Computed values

PBEsol predicts that BaCa3S4 in P4/mmm (at 2 GPa) has a cell volume per atom of 24 Å³/atom. HSE06 predicts that cubic Ag3PS4 in P-43m, cubic has a cell volume per atom of 22 Å³/atom. Experiment gives Ag3PS4 (Pmn21) a volume of 21.32 Å³/atom (diffraction). PBEsol+D3 predicts that trigonal CdSb2 in P-3m1, trigonal has a cell volume per atom of 26 Å³/atom. HSEsol predicts that tetragonal VTa5 in P4/mmm, tetragonal has a cell volume per atom of 17 Å³/atom. HSE06 gives orthorhombic Mo2Nb in Cmcm, orthorhombic (at 6 GPa) a cell volume per atom of 16 Å³/atom. LDA gives cubic MoZr2Ti in Fm-3m, cubic a cell volume per atom of 18 Å³/atom. HSE06 gives Ca2Au2SeTeF2 in P4mm a cell volume per atom of 20 Å³/atom. PET-OMat-S+D3(BJ) (machine-learned potential) gives trigonal ordered Mg0.5Cd0.5S0.5Te0.5 in P3m1, trigonal ([0001] axis strained uniaxially by +1%) a cell volume per atom of 29 Å³/atom.